Computed values

BaCd2P2 (space group P-3m1, no. 164), +1% isotropic strain within the (11-20) plane
functional: DFT (PBE)
hole eff. mass (directional harmonic avg.): 0.164 m₀
energy difference ΔE with respect to the unstrained lattice: 1.640 meV per atom
avg. in-plane stress (+ = tension): 1.037 GPa

In5TlBi6 (space group P-4m2, no. 115)
functional: PET-MAD-S 1.6 (machine-learned potential)
ΔH_f: 0.00 eV per atom

rock-salt HfN
functional: RPBE
density of states N(E) averaged over approximately E_F ± 0.2 eV: 0.320 states/eV per atom

VW2CN2 (space group Cm, no. 8)
functional: r2SCAN meta-GGA
remark: doubtful: it includes the strain energy of another functional's geometry
ΔH_f: -0.66 eV per atom

ordered Ba1.5Sr1.5MnN3 (space group P-6, no. 174)
functional: PET-OMat-S (machine-learned potential)
single-crystal elastic constant C44: 26.01 GPa

ordered NaCl0.8Br0.2 (space group R-3m, no. 166), -1.5% isotropic strain within the (0001) plane
functional: DFT (PBEsol)
lowest q = 0 optical phonon frequency ν_opt (minus sign if imaginary): 46.92 cm^-1
mean high-frequency relative permittivity: 2.669
static refractive index n(0) averaged over directions: 1.634
birefringence (n_e − n_o): -0.004

CoNi3Si4 (space group Pm, no. 6), uniaxial [010] strain of +3%
functional: CHGNet 0.3.0 (machine-learned potential)
remark: doubtful: it relaxed to a cell whose proportions differ from the given one's by over 8%
cell volume per atom: 12.1 A^3/atom

ordered Hf0.5Zr0.5GeO4 (space group I-4, no. 82)
functional: DFT (PBEsol)
CBM effective mass: 0.83 m₀

LiAgClBr (space group P4/mmm)
functional: MACE-MPA-0 (machine-learned potential)
single-crystal elastic constant C44: 10.55 GPa

Ni3Au (space group Imm2, no. 44), +1% isotropic strain within the (010) plane
functional: MACE-MPA-0 (machine-learned potential)
cell volume per atom: 13.0 A^3/atom

HfW5N6 (space group P-31m)
functional: DFT-LDA
theoretical E_g: 0.00 eV

InAsO4 (space group P3_121, no. 152), +0.8% isotropic strain within the (0001) plane
functional: DFT (PBEsol)
out-of-plane strain normal to (0001): -0.318 %

Cu2ScGaO4 (space group P-3m1)
functional: MACE-MPA-0 (machine-learned potential)
lowest q = 0 optical phonon frequency ν_opt (minus sign if imaginary): 51.16 cm^-1

Na2Mg2SiSe (space group Pmm2, no. 25)
functional: SevenNet-l3i5 (machine-learned potential)
cell volume per atom: 27.1 A^3/atom

MnNiB2P2 (space group Pm, no. 6)
functional: PET-OMat-S (machine-learned potential)
Hill-averaged shear modulus G_H: 85.61 GPa
modulus of elasticity (Hill average): 216.5 GPa
Poisson's ratio (Hill): 0.265
longitudinal wave velocity of the polycrystalline aggregate: 7.239 km/s
isotropic aggregate V_S: 4.096 km/s
Debye temperature Θ_D from the average sound velocity: 615.5 K

ordered Ta0.5Nb0.5B (space group Pm, no. 6)
functional: PW91
density of states N(E) averaged over approximately E_F ± 0.4 eV: 0.218 states/eV per atom

PtNiGe (space group P6_3/mmc, no. 194)
functional: DFT (PBE)
cell volume per atom: 14.3 A^3/atom

Rb2BiCuCl6 (space group Fm-3m)
functional: DFT (PBEsol)
cell volume per atom: 27.3 A^3/atom

Sn3MgO4 (space group P4mm)
functional: rVV10
CBM effective mass: 0.50 m₀

NaBiO2 (space group R-3m, no. 166)
functional: DFT (PBE)
theoretical direct band gap: 1.578 eV

Cd2SeTe (space group R3m), on the lattice of Hg2SeTe
functional: DFT-LDA
K_0: 46 GPa

HfSiO4 (space group F222, no. 22)
functional: r2SCAN meta-GGA
remark: doubtful: it includes the strain energy of another functional's geometry
ΔH_f: -3.27 eV per atom
lab value: HfSiO4 (hafnon (zircon structure), I41/amd): formation enthalpy = -2050.6 kJ/mol (298 K, drop solution calorimetry)

Cs2Pb2Cl3I3 (space group P-4m2)
functional: DFT (PBE)
cell volume per atom: 45.6 A^3/atom

alpha-quartz SiO2 (space group P3221), -3.6% uniaxial strain along [0001]
functional: HSE06@PBE
theoretical direct band gap: 7.894 eV
lab value: unstrained SiO2 (P42/mnm): optical gap = 8.75 eV (single crystal, 290 K, optical absorption threshold)

NiAgAl2 (space group R3m, no. 160), -1.5% isotropic strain within the (0001) plane
functional: MACE-MPA-0 (machine-learned potential)
energy difference ΔE with respect to the unstrained lattice: 3.787 meV per atom
avg. in-plane stress (+ = tension): -2.793 GPa

ordered InTe0.25Se0.5S0.25 (space group R3m, no. 160)
functional: DFT-LDA
remark: without LO-TO splitting
highest phonon wavenumber at q = 0 (without LO–TO splitting): 255 cm^-1

ordered SnSe1.25S0.75 (space group Cm, no. 8), uniaxial [100] strain of -0.5%
functional: r2SCAN+D3(BJ)
theoretical E_g: 0.68 eV

SnSi2Ge3 (space group I-4m2, no. 119), +2% isotropic strain within the (001) plane
functional: DFT-LDA
remark: doubtful: the gap is so narrow that the bands may be crossed or inverted
theoretical E_g: 0.10 eV

NaCl-type LiBr
functional: PBE+D3(BJ)
Hill-averaged shear modulus G_H: 21.18 GPa
modulus of elasticity (Hill average): 51.98 GPa
single-crystal elastic constant C11: 58.63 GPa
single-crystal elastic constant C12: 18.28 GPa
single-crystal elastic constant C44: 21.88 GPa
lab value: shear modulus = 14.7 GPa (rock salt, 300 K, Hill average of single-crystal elastic constants, ultrasonic pulse), Young's modulus = 37.67 GPa (NaCl structure, polycrystal, 298 K, Voigt-Reuss-Hill average of single-crystal constants, from single-crystal elastic constants), C11 = 39.4 GPa (rocksalt), C12 = 18.8 GPa (rock salt, single crystal), C44 = 19.1 GPa (rock salt, single crystal)

TiSiO4 (space group P2, no. 3)
functional: MACE-MPA-0 (machine-learned potential)
cell volume per atom: 16.1 A^3/atom

PdNi3Si4 (space group Pm, no. 6), +0.75% isotropic strain within the (100) plane
functional: DFT (PBE)
maximum first-shell bond length around silicon: 2.772 Å
out-of-plane strain normal to (100): -0.590 %

NiGe (space group F-43m, no. 216)
functional: SevenNet-l3i5 (machine-learned potential)
cell volume per atom: 18.4 A^3/atom
lab value: NiGe (Pnma): volume = 13.40 Å³/atom (diffraction)